formula, symmetry, case, method, remark, result, measured
Hf2LaKO6, No. 123, -, SevenNet-0 (machine-learned potential), -, cell volume per atom 14.0 A^3/atom, -
α-tin(II) sulfide, No. 62, under uniaxial strain of -0.75% in the [010] direction, AM05+SOC, -, theoretical E_g 0.87 eV, "unstrained SnS (orthorhombic layered, Pnma): band gap 1.15 eV (80 K, optical absorption)"
AGS, No. 12, -, WC, -, cell volume per atom 20.2 A^3/atom, AgGaS2 (I-42d): volume 21.30 Å³/atom (diffraction)
Zn2Cd2SeS3, P1, -, PBEsol, -, enthalpy of formation -0.61 eV per atom, -
Ga2AsSb, P-4m2, "+2.25% biaxial strain in the (001) plane, other dimensions held", HSE06, -, theoretical smallest valence-to-conduction band gap at the same k-point 0.509 eV, "unstrained GaAs0.5Sb0.5 (alloy, F-43m): band gap 0.81 eV"
InScY2N4, No. 47, pressure: 10 GPa, MACE-MPA-0 (machine-learned potential), -, cell volume per atom 12.9 A^3/atom, -
CoPdCu2N, P4/mmm, -4.5% biaxial strain in the (001) plane, PBEsol, -, minimum optical phonon frequency ω_min at the Γ point (imaginary modes negative) 136.0 1/cm, -
ordered Mg0.5Zn0.5O, No. 115, pressure: 5 GPa, HSE06, -, theoretical E_g 3.81 eV, "Mg0.5Zn0.5O (alloy): band gap 4.5 eV (film, metastable solid solution)"
Lu2CaS3, No. 164, -, TASK, -, theoretical E_g 0.00 eV, -
Cu3AgRu2, No. 38, -, r²SCAN, -, theoretical E_g 0.00 eV, -
zinc(II) selenide, No. 194, -, HSE06, doubtful, theoretical E_g 0.46 eV, ZnSe (F-43m): band gap 2.7 eV (bulk)
ScLuGe2O7, No. 5, -, r2SCANh, -, theoretical smallest valence-to-conduction band gap at the same k-point 5.685 eV, -
Au2Ni4MnMgN2, No. 139, -, PBEsol+DMFT, not the ground state, largest paramagnetic-state d-shell local moment at long times 3.450 μB; largest equal-time local magnetic moment of any d shell 3.625 μB, -
FeLiO3, No. 148, -, BEEF-vdW, -, average electron effective mass 3.72 m_e, -
ThCr2Si2-type Co2SrSi2, -, -, r²SCAN, -, theoretical E_g 0.00 eV, -
Ga6InP7, No. 44, biaxially strained by +1.6% in the (001) plane, MACE-MPA-0 (machine-learned potential), -, strain-induced change in total energy 4.005 meV/atom; direction-averaged in-plane stress σ_ip (positive for tension) 1.814 GPa, -
AlCuTa2, No. 139, -, HSE06, -, theoretical E_g 0.00 eV, -
Al4GaInP2As4, No. 8, biaxially strained by +1% in the (100) plane, r²SCAN, -, theoretical smallest valence-to-conduction band gap at the same k-point 1.931 eV, -
SiGe, P63mc, -0.5% biaxial strain in the (10-10) plane, LDA, -, strain-induced change in total energy 0.645 meV/atom; direction-averaged in-plane stress σ_ip (positive for tension) -1.017 GPa, -
PtScF6, No. 2, -, r2SCAN+SOC, -, cell volume per atom 14.0 A^3/atom, -
L12 Pt3Fe, -, -, HSE12, not the ground state, average DOS within approximately ±0.4 eV of the Fermi level 0.274 states/eV per atom; spin polarization near E_F -21.82 %; largest on-site spin moment 3.942 μB, "ordered moment 3.3 μB (Cu3Au type, for Fe, atomically ordered, neutron diffraction)"
PbSn5S6, C2/m, -, PBEsol, without LO-TO splitting, top zone-centre optical mode 228 1/cm, -
CoMoZrHf, No. 99, -, r²SCAN, -, cell volume per atom 17.3 A^3/atom, -
hexagonal cadmium(II) sulfide, -, -, DD-r2SCANH, -, theoretical E_g 2.56 eV, band gap 2.4 eV (bulk)
Mg3Hg2ZnS6, P3m1, -, HSE06, -, enthalpy of formation -1.02 eV per atom, -
ZnCd3Se3Te, No. 6, -, r²SCAN, -, minimum optical phonon frequency ω_min at the Γ point (imaginary modes negative) 34.82 1/cm, -
W2GaAlY2O12, No. 147, same cell size and shape as Sc2AlGaW2O12, r²SCAN, -, "minimum optical phonon frequency ω_min at the Γ point (imaginary modes negative) 127.6 1/cm; orientationally averaged electronic relative permittivity ε_r,∞ 4.541; n_∞ (orientational average) 2.131; double refraction (n_e − n_o) -0.059", -
Cu3LaSi, No. 99, -, PBEsol, -, incompressibility 106 GPa, -
Cr2InGaO8, Imm2, -, HISS, -, cell volume per atom 10.1 A^3/atom, -
Mg2H2O3, No. 164, -, vdW-DF-cx, -, minimum optical phonon frequency ω_min at the Γ point (imaginary modes negative) 160.4 1/cm, -
Al6AsSb5, No. 25, -, PET-MAD-S 1.6 (machine-learned potential), -, elastic Debye temperature θ_D 287.8 K, -
GeSi3, R-3, -, r²SCAN, -, cell volume per atom 18.9 A^3/atom, -